Computed values

1. AlGaO3 (R-3): DFT (LDA) volume 8.9 Å³/atom
2. LaCI (C2/m): PBE+D3(BJ) mean spacing of the layers 10.69 Å
3. PdPtSi2 (Pmn21), (010) facet, 16.6 Å thick film: r2SCAN+rVV10 density of states within about 0.2 eV of the Fermi level 0.348 states/eV per atom
4. ZrHf3S4Se4 (Pm), 2D sheet, 1L: DFT-PBE mean electron mass 0.35 m_e
5. GaInN2 (R3m), sulfur incorporated on the nitrogen sublattice (SN) (next to 1 Ga and 3 In), x_S = 7.14%: DFT-PBEsol lattice constant a 3.395 Å, lattice constant c 16.84 Å, mean distance from the doped site to its 4 nearest neighbours 2.394 Å, change in volume per atom 4.514 %
6. beta-InSe: PBEsol+D3 volume 28.7 Å³/atom
7. LaI3 (R-3): vdW-DF-cx calculated smallest direct gap 2.880 eV
8. normal spinel SnZn2O4: rigid-ion Morse (force field) longitudinal speed of sound in a polycrystal 5.840 km/s, transverse speed of sound in a polycrystal 2.758 km/s, elastic Debye temperature 412.5 K
9. CdAs2 (I4122), gallium incorporated on the cadmium sublattice (GaCd), 1-in-8 replacement: rVV10 (remark: doubtful: it includes the strain energy of another functional's geometry) substitution energy 0.10 eV
10. Pb5SSe4 (I4/mmm): DFT-PBEsol volume 27.8 Å³/atom
11. SnNbHfS6 (P3m1), zirconium incorporated on the hafnium sublattice (ZrHf), 1-in-4 replacement: r2SCAN+D3(BJ) lattice constant a 3.562 Å, lattice constant c 17.65 Å, mean distance from the doped site to its 6 nearest neighbours 2.543 Å, change in volume per atom 0.068 %
12. B1 LaAs, (001) facet, 6.2 Å thick film: DFT-r2SCAN calculated band gap 0.37 eV
13. TaWS4 (P-6m2), neutral S vacancy (next to 3 Ta), 24-atom cell: PBE+D3(BJ) density of states within about 0.4 eV of the Fermi level 0.253 states/eV per atom
14. In2Cu3ScO6 (C2/m), (010) facet, 4.9 Å thick film: PET-MAD-S 1.6 (machine-learned potential) surface energy 1.13 J/m2
15. CsSbF6 (R-3), (11-20) facet, 3.8 Å thick film: DFT (LDA) ionization energy 9.71 eV
16. In3GaP4 (P-43m): MACE-MPA-0 (machine-learned potential) longitudinal speed of sound in a polycrystal 5.032 km/s, transverse speed of sound in a polycrystal 2.659 km/s, elastic Debye temperature 301.8 K
17. černýite (SnCdCu2S4), neutral interstitial tin (Sn_i), 32-atom host supercell: DFT-PBEsol calculated widest gap near the Fermi level 0.356 eV, calculated gap between filled and empty levels 0.356 eV; vs measured: undoped SnCdCu2S4 (tetragonal, I-42m): band gap = 1.38 eV
18. θ-Al2O3 (C2/m), (001) facet, 16.4 Å thick film: DFT-PBE ionization energy 6.62 eV
19. GaAs (R-3m), (0001) facet, 20.0 Å thick film: DFT-r2SCAN work function 4.40 eV; vs measured: GaAs (zincblende, F-43m): work function = 4.7 eV (300 K)
20. Ga2S2Te (I41md), (100) facet, 7.2 Å thick film: r2SCAN+rVV10 electron affinity 3.35 eV
21. LaRbO2 (R-3m), phosphorus incorporated on the oxygen sublattice (PO), 1-in-14 replacement: DFT-PBE lattice constant a 3.807 Å, lattice constant c 20.16 Å, mean distance from the doped site to its 3 nearest neighbours 2.973 Å, change in volume per atom 4.630 %
22. wurtzite CdS (P63mc), (11-20) surface, 6.3 Å film: PET-OMat-S (machine-learned potential) surface energy 0.34 J/m2
23. demicheleite-(Cl) (BiSCl): r2SCAN+D3(BJ) lattice constant a 7.808 Å, lattice constant b 3.989 Å, lattice constant c 9.920 Å, density 5.945 g/cm³, mean distance to the nearest neighbour 2.712 Å, mean distance from Cl to its 2 nearest neighbours 2.908 Å; vs measured: a = 7.7, b = 4, c = 9.87 Å (diffraction, on the paper's own axes), density = 6.04 g/cm³ (298 K, X-ray)
24. AlPt3 (Pm-3m), (111) facet, 6.7 Å thick film: DFT-PBEsol surface energy 1.98 J/m2